| Compound | Symmetry | System | Method | Result | measured |
|---|---|---|---|---|---|
| B1 lanthanum monoselenide | - | - | PBEsol | density 6.64 g/cm³; energy above competing phases -135 meV/atom; states at Fermi level 0.64 per eV per atom | - |
| Ba₄SnO₆ | R3̄c, rhombohedral | - | r2SCAN | net moment 0.0 μB per atom | - |
| NaZn₄Sb₃ | P6₃/mmc, hexagonal | - | r2SCAN+rVV10 | volume 24 Å³ per atom | volume = 24.94 Å³/atom (295 K, diffraction) |
| Al₂C | P6₃/mmc, hexagonal | - | r2SCAN | volume 13 Å³ per atom | - |
| BiThTe | P4/nmm, tetragonal | - | r2SCAN+rVV10 | density 10.10 g/cm³; energy above competing phases -31 meV/atom; cohesive energy 4.85 eV/atom; states at Fermi level 0.48 per eV per atom | - |
| ZnTe | F-43m | temperature: 300, mass of: Zn, mass: 4.0 | Boltzmann equation in r2SCAN, with Zn's mass set to 4 | share of the lattice thermal conductivity that is tunnelling between modes at 300 K by the Boltzmann equation in r2SCAN, with one element's mass changed 1.00 %; share of the heat-carrying phonons' scattering that is by four-phonon collisions at 300 K by the Boltzmann equation in r2SCAN, with one element's mass changed 16.0 %; free path beyond which half of the heat is carried at 300 K by the Boltzmann equation in r2SCAN, with one element's mass changed 276.8 nm; lattice thermal conductivity along a at 300 K by the Boltzmann equation in r2SCAN, with one element's mass changed 40.20 W/(m K); lattice thermal conductivity along b at 300 K by the Boltzmann equation in r2SCAN, with one element's mass changed 40.20 W/(m K); lattice thermal conductivity along c at 300 K by the Boltzmann equation in r2SCAN, with one element's mass changed 40.20 W/(m K) | - |
| Hf₄AlC₂ | Cmcm, orthorhombic | - | r2SCAN+rVV10 | energy of formation -0.8 eV per atom | - |
| B2 SmRh | - | (221) slab | r2SCAN | surface energy 1.3 J/m² | - |